Computed values

DFT-PBEsol predicts that a vanadium atom occupying a Zr lattice site in cubic barium zirconate (1 out of 8) (remark: doubtful) has a highest spin magnetic moment among all atomic sites of 0.906 μB.

As measured, CrN (phase not stated) has an ordered moment of 2.4 μB (for Cr, 77 K). r2SCAN+rVV10 gives chromium nitride (space group I4/mmm, tetragonal) a highest spin magnetic moment among all atomic sites of 2.283 μB.

In the lab, Ba2LaRuO6 (P-1) shows an ordered moment of 1.96 μB (powder, for Ru, neutron diffraction). DFT-PBE gives Ba₂LaRuO₆ (space group R3̄, rhombohedral) a highest spin magnetic moment among all atomic sites of 1.903 μB.

BLYP gives Pt substituting for Ni (6-fold site) in HfNi5 (space group F-43m) (1 in 20) a highest spin magnetic moment among all atomic sites of 0.003 μB.

DFT-r2SCAN predicts that a Hg atom occupying an In lattice site in ordered In₀.₅Ga₀.₅N (space group P3m1, trigonal) (1 out of 9) has a highest spin magnetic moment among all atomic sites of 0.166 μB.

DFT-HSE06 predicts that a nanosheet of chromium sulfide bromide (space group Pmmn, orthorhombic) (1-layer slab) has a highest spin magnetic moment among all atomic sites of 3.096 μB.

DFT-PBEsol gives BaSrSbVO₆ (space group F4̄3m, cubic) a highest spin magnetic moment among all atomic sites of 1.778 μB.

r2SCAN+rVV10 gives Y2Mn2O7 (space group Fd-3m) a highest spin magnetic moment among all atomic sites of 2.571 μB.

HSE03 gives an As atom occupying a S lattice site in TlGaSSe (space group P6̄m2, hexagonal) (1 out of 8) a highest spin magnetic moment among all atomic sites of 0.183 μB.

DFT (LDA) predicts that a nanosheet of MnBi₂S₂Te₂ (space group R3m, rhombohedral) (1-layer slab) has a highest spin magnetic moment among all atomic sites of 4.603 μB.

DFT-PBEsol gives EuCo₂As₂ (space group I4/mmm, tetragonal) a highest spin magnetic moment among all atomic sites of 6.471 μB.

DFT-HSE06 gives the EuSrAsI (112̄0) surface (space group R3m, rhombohedral) (slab thickness = 8.9 Å) a highest spin magnetic moment among all atomic sites of 6.751 μB.

DFT-r2SCAN predicts that a neutral P vacancy defect (next to 1 Al and 3 Ga) in ordered Ga₀.₅Al₀.₅P (space group R3m, rhombohedral) (cell size N_atoms = 28) has a highest spin magnetic moment among all atomic sites of 0.087 μB.

WC predicts that the LiCoF₄ (010) surface (space group P2₁/c, monoclinic) (slab thickness = 9.6 Å) (remark: not the ground state) has a highest spin magnetic moment among all atomic sites of 3.060 μB.

DFT-PBE predicts that vanadium(III) fluoride (space group R3̄c, rhombohedral) has a highest spin magnetic moment among all atomic sites of 1.840 μB.

DFT-PBEsol predicts that Ag₂FeNi₃O₈ (space group R3̄m, rhombohedral) has a highest spin magnetic moment among all atomic sites of 1.233 μB.

optB88-vdW predicts that the HfTiVN₃ (010) surface (space group Imm2, orthorhombic) (slab thickness = 8.7 Å) (remark: doubtful) has a highest spin magnetic moment among all atomic sites of 0.823 μB.

DFT-PBE predicts that the GdFe₂Sb₂ (101) surface (space group I4/mmm, tetragonal) (slab thickness = 3.8 Å) has a highest spin magnetic moment among all atomic sites of 6.703 μB.

DFT-PBEsol gives a neutral Pb antisite on the Se site (site 2 of 3) in ordered PbSe₀.₅Te₀.₅ (space group P1, triclinic) (cell size N_atoms = 24) a highest spin magnetic moment among all atomic sites of 0.013 μB.

DFT-PBEsol gives Li6VBr4Cl4 (space group I4/mmm) a highest spin magnetic moment among all atomic sites of 2.490 μB.

r2SCANh predicts that a nanosheet of CoC₂N₂S₂ (space group C2/m, monoclinic) (3-layer-thick film) has a highest spin magnetic moment among all atomic sites of 2.357 μB.

In the lab, Li2CuO2 (Immm) shows an ordered moment of 0.96 μB (orthorhombic Immm, for Cu, powder neutron diffraction). DFT-PBE gives lithium cuprate (space group Immm, orthorhombic) a highest spin magnetic moment among all atomic sites of 0.549 μB.

DFT-PBE predicts that the lithium manganese arsenate (100) surface (space group I4̄, tetragonal) (slab thickness = 12.4 Å) has a highest spin magnetic moment among all atomic sites of 4.422 μB.

DFT-HSE06 predicts that WVS₄ (space group P6̄m2, hexagonal) has a highest spin magnetic moment among all atomic sites of 0.987 μB.

DFT-PBE predicts that the B20 iron monosilicide (001) surface (slab thickness = 8.8 Å) has a highest spin magnetic moment among all atomic sites of 1.638 μB.

DFT (LDA) gives Cr₂Se₂Te (space group R3m, rhombohedral) a highest spin magnetic moment among all atomic sites of 3.036 μB.

HSE03 gives a sheet of CrCo3S4Br4 a highest spin magnetic moment among all atomic sites of 3.031 μB.

RPBE gives Na₂Li₄MnCl₈ (space group I4/mmm, tetragonal) a highest spin magnetic moment among all atomic sites of 4.363 μB.

DFT-HSE06 predicts that Ba₂NbRuO₆ (space group Fm3̄m, cubic) has a highest spin magnetic moment among all atomic sites of 0.669 μB.

DFT-HSE06 predicts that the MnZnS₂ (112̄0) surface (space group P3m1, trigonal) (slab thickness = 3.8 Å) (remark: not the ground state) has a highest spin magnetic moment among all atomic sites of 4.476 μB.

PBEsol+U gives CoNiTi₂O₆ (space group R3, rhombohedral) (remark: not the ground state) a highest spin magnetic moment among all atomic sites of 2.692 μB.

DFT-PBE predicts that a N atom occupying an O lattice site (next to 3 Mg and 3 Zn) in ordered Mg₀.₅Zn₀.₅O (space group R3̄m, rhombohedral) (1 out of 16) has a highest spin magnetic moment among all atomic sites of 0.345 μB.